At the DFT-PBEsol level, Mg11Hf11TiAgB48 [P6/mmm] shows a volume of 10 Å³ per atom. At the DFT (r2SCAN) level, Fe2AlB2 [Pbam] shows a volume of 9 Å³ per atom. When Fe2AlB2 (Cmmm) is measured, the volume is 9.28 Å³/atom (diffraction). According to revTPSS, Cu2Sb-type manganese aluminum germanide [P4/nmm] has a volume of 14 Å³ per atom. In experiments on it, the volume is 15.15 Å³/atom (diffraction). According to DFT (r2SCAN), Sc6GeS5 [C2/m] has a volume of 18 Å³ per atom. According to MS2, Pd6SiAs [Pmc21] has a volume of 15 Å³ per atom. At the r2SCAN+rVV10 level, Nowotny–Juza LiMgAs shows a volume of 19 Å³ per atom. At the r2SCAN+rVV10 level, TlNb3O8 [C2/m] shows a volume of 15 Å³ per atom. According to DFT (r2SCAN), MgPt4Sn7 [P-43m] has a volume of 22 Å³ per atom. At the r2SCAN+rVV10 level, 2H-tungsten sulfide selenide [P63mc] shows a volume of 19 Å³ per atom. At the r2SCAN+rVV10 level, Swarts reagent (SbF3) [Ama2] shows a volume of 15 Å³ per atom. As measured, SbF3 (Ama2) has a volume of 16.76 Å³/atom (diffraction). According to DFT (r2SCAN), InRe3N6 [P63/mcm] has a volume of 12 Å³ per atom. At the DFT (r2SCAN) level, CuTiTaO5 [C2/m] shows a volume of 14 Å³ per atom. At the r2SCAN+rVV10 level, Mg2Cd2OF6 [Fd-3m] shows a volume of 12 Å³ per atom. According to r2SCAN+rVV10, Cs2As6Te [P1] has a volume of 38 Å³ per atom. At the DFT (r2SCAN) level, Ta3C2 [P-3m1] shows a volume of 13 Å³ per atom. At the DFT (r2SCAN) level, Sc3Hf4N8 [R-3m] shows a volume of 12 Å³ per atom.